First-principles data

compound & space group & case & method & remark & result & experiment \\
\hline
manganese pyrovanadate & C2/m & - & DFT (LDA) & - & unit-cell parameter a 6.116 angstrom; cell parameter along the b axis 8.502 angstrom; c 4.968 angstrom; density 4.240 g cm⁻³; ⟨d$_{NN}$⟩ 1.786 angstrom; conventional unit cell angle β 101.0 degrees & a = 6.713, b = 8.725, c = 4.969 Å (beta, monoclinic, diffraction, on the paper's own axes), density = 3.79 g/cm³ (thortveitite type, pycnometry) \\
alabandite (manganese sulfide) & - & As on the S site (As$_\text{S}$), 1-in-16 replacement & DFT-PBE & not the ground state & unit-cell parameter a 5.090 angstrom; mean distance between the dopant and its 6 nearest neighbours 2.572 angstrom; atomic volume change ΔΩ/Ω$_0$ -0.829 % & - \\
NiAs-type scandium monotelluride & P6$_3$/mmc & +1% biaxial strain in the (0001) plane & DFT-PBE & - & N(E) within ~0.4 eV of E$_F$ 0.745 states/eV per atom & - \\
Li$_2$HOI & Pnma & (001) facet, 6.5 Å thick film & HSE06@PBE & - & valence band maximum below the vacuum level 6.68 eV & - \\
Sc$_3$AlN$_4$ & Pm$\bar{3}$m & - & DFT-PBE & - & cell volume per atom 10.9 Å³/atom & - \\
ZrSnSSe$_3$ & P3m1 & Al on the Sn site (Al$_\text{Sn}$), 1-in-4 replacement & r2SCAN+D3(BJ) & - & ΔE$_{sub}$ -0.39 eV & - \\
silver indium sulfide & Pna2$_1$ & (010) facet, 8.2 Å thick film & PW91 & doubtful: it includes the strain energy of another functional's geometry & surface energy per unit area 0.32 J m-2 & - \\
TiPtSe$_4$ & P$\bar{3}$m1 & S on the Se site (S$_\text{Se}$) (next to 3 Ti), 1-in-16 replacement & PBE+D3(BJ) & - & N(E) within ~0.4 eV of E$_F$ 0.317 states/eV per atom & - \\
Mo$_6$C$_5$ & C2/m & (110) facet, 13.3 Å thick film & DFT-r2SCAN & doubtful: it includes the strain energy of another functional's geometry & surface energy per unit area 1.95 J m-2 & - \\
Ge$_2$AsP & Cm & 2D slab, 1 ML & PBE+D3(BJ) & - & energy of cleavage 0.48 J m-2 & - \\
CsRbIn$_2$Te$_4$ & C2 & Se on the Te site (Se$_\text{Te}$) (site 2 of 2), 1-in-16 replacement & DFT-PBEsol & - & ΔE$_{sub}$ -0.38 eV & - \\
Zr$_3$CN$_2$ & P$\bar{1}$ & - & TPSS & - & N(E) within ~0.4 eV of E$_F$ 0.277 states/eV per atom & - \\
CsCl-type ruthenium aluminide & - & - & DFT (LDA) & - & N(E) within ~0.2 eV of E$_F$ 0.802 states/eV per atom; average Fermi velocity 5.525 10⁵ m/s & - \\
Pt$_5$S$_2$Se$_8$ & P$\bar{3}$m1 & - & rev-vdW-DF2 & - & N(E) within ~0.4 eV of E$_F$ 0.231 states/eV per atom & - \\
VMoN$_2$ & P$\bar{3}$m1 & neutral vanadium antisite on the Mo site, vs. pure elements, 36 atoms/cell & DFT (LDA) & doubtful: it includes the strain energy of another functional's geometry & E$_f$ -1.07 eV & - \\
In$_2$PSb & R3m & (11$\bar{2}$0) facet, 4.4 Å thick film & DFT-PBEsol & - & valence band maximum below the vacuum level 5.09 eV & - \\
CrB-type nickel monoboride & - & neutral H interstitial defect (H$_\text{i}$), 24-site supercell & DFT-PBE & - & N(E) within ~0.4 eV of E$_F$ 0.309 states/eV per atom & - \\
In$_2$Al$_2$As$_3$Sb & Pmm2 & - & DFT-PBEsol & - & cell volume per atom 26.8 Å³/atom & - \\
RuIrSi$_2$ & P4/mmm & - & DFT (LDA) & - & N(E) within ~0.4 eV of E$_F$ 0.640 states/eV per atom & - \\
Au2CuSn3 & R-3c & - & PET-OMAD-S (machine-learned potential) & - & formation enthalpy -0.15 eV atom⁻¹ & - \\
HfZrS$_4$ & C2/m & 2D slab, 1 ML & PBE0@PBE & - & calculated VBM–CBM gap 2.70 eV & - \\
tetratantalum hafnium pentacarbide & R$\bar{3}$m & Ti on the Hf site (Ti$_\text{Hf}$), 1-in-4 replacement & DFT-r2SCAN & - & ΔE$_{sub}$ 0.22 eV & - \\
scheelite lanthanum niobate & - & (001) facet, 5.9 Å thick film & DFT-PBE & - & surface energy per unit area 0.59 J m-2 & - \\
Cs2NiO2 & I4/mmm & (110) surface, 12.3 Å film & DFT-PBE & - & magnetic moment 0.40 μB/atom & - \\
TaMoC2 & P-6m2 & (11-20) surface, 4.4 Å film & DFT-r2SCAN & - & ⟨d$_{NN}$⟩ 2.086 angstrom; slab thickness d between the centres of the outermost atoms 2.770 angstrom; separation of the closest pair of atoms 2.034 angstrom & - \\
CuPt-type InAlP$_2$ & - & neutral P vacancy (V$_\text{P}$) (next to 3 Al and 1 In), 28-site supercell & PBE+D3(BJ) & - & total magnetization of the cell 1 Bohr magnetons; maximum local spin moment 0.050 Bohr magnetons & - \\
SrCaTi$_2$O$_6$ & I$\bar{4}$2m & (100) facet, 5.4 Å thick film & DFT-HSE06 & - & valence band maximum below the vacuum level 6.60 eV & - \\
wurtzite AlN & P63mc & (10-10) surface, 8.1 Å film & DFT-PBE & - & E$_{vac}$ − E$_{CBM}$ 3.10 eV & AlN (wurtzite, P63mc): electron affinity = 1.9 eV (298 K) \\
Be$_2$Zn$_4$Te$_3$Se$_3$ & Cm & - & HSE06@PBE & - & calculated VBM–CBM gap 2.28 eV & - \\
half-Heusler MnCoTe & - & Zn on the Co site (Zn$_\text{Co}$), 1-in-8 replacement & DFT-PBEsol & - & unit-cell parameter a 5.846 angstrom; mean distance between the dopant and its 8 nearest neighbours 2.654 angstrom; atomic volume change ΔΩ/Ω$_0$ 4.013 % & - \\
Ga$_4$AlSb$_5$ & Imm2 & (100) facet, 8.8 Å thick film & DFT-PBE & - & E$_{vac}$ − E$_{CBM}$ 3.97 eV & - \\
Cr$_2$Se$_2$Te & R3m & - & TPSS & - & magnetic moment 1.20 μB/atom & - \\